First-principles data

With r²SCAN, we obtain for LiPdAl2 (Fm-3m) an electron-phonon coupling strength λ of 0.283 and a 300 K electron mean free path of 19.86 nm.
With r2SCAN+SOC, we obtain for Hf4BN3 (Pm-3m) an average volume per atom of 12.1 Å³ per atom.
With r²SCAN, we obtain for SrCaTi2N4 (P4mm) a directional harmonic mean hole mass ⟨1/mh*⟩⁻¹ of 0.447 m_e.
Calculations on LaPO3 (R3m) with GGA-PBEsol yield an average volume per atom of 15.7 Å³ per atom.
Calculations on BaPtAs (P-6m2) with HSE12 yield an average volume per atom of 25.9 Å³ per atom.
Calculations on TaSb2 (I4/mmm) (in the HfSb2 lattice) with optB88-vdW (remark: doubtful) yield an average band velocity magnitude at EF of 6.914 10⁵ m/s.
Calculations on BaSrCaFeO6 (F-43m) with GGA-PBEsol yield an average volume per atom of 13.2 Å³ per atom.
Calculations on AgCu2AuSn2 (I4mm) ([110], [001] shear strain component = +3.6%) with HISS+SOC yield a calculated band gap of 0.00 eV.
Calculations on Cd4S3Te (Cmmm) with TPSS yield a calculated band gap of 0.00 eV.
Calculations on W2GeSi3 (P4/mmm) with PET-OMAD-S (machine-learned potential) yield a lowest optical phonon frequency at Γ (imaginary shown as negative) of 124.9 1/cm.
Calculations on SrMg2N2 (P-3m1) (-1.5% uniaxial strain along [1-100]) with PBEsol on HSE06 bands + SOC yield a mean mobility of electrons over crystal directions at room temperature of 178.3 cm2/V·s, a longitudinal electron mobility (parallel to stress, 300 K) of 157.7 cm2/V·s and an average μe perpendicular to the stress direction at room temperature of 188.5 cm2/V·s.
With GGA-PBEsol, we obtain for ScInO3 (Pna21) an εs of 19.3.
With HSE, we obtain for K2BaTa2O7 (I4/mmm) (P = 16 GPa) an average volume per atom of 13.2 Å³ per atom.
Calculations on SrCaAuAs (F-43m) with DFT-LDA yield an average volume per atom of 23.8 Å³ per atom.
With PET-MAD-S 1.6 (machine-learned potential), we obtain for CuMgAs (P63mc) an average volume per atom of 19.5 Å³ per atom. Experiment gives CuMgAs (P4/nmm) a volume of 16.31 Å³/atom (diffraction).
With r2SCAN+D3(BJ)-ATM, we obtain for Hf3PdAg2 (P4/mmm) an average volume per atom of 18.8 Å³ per atom.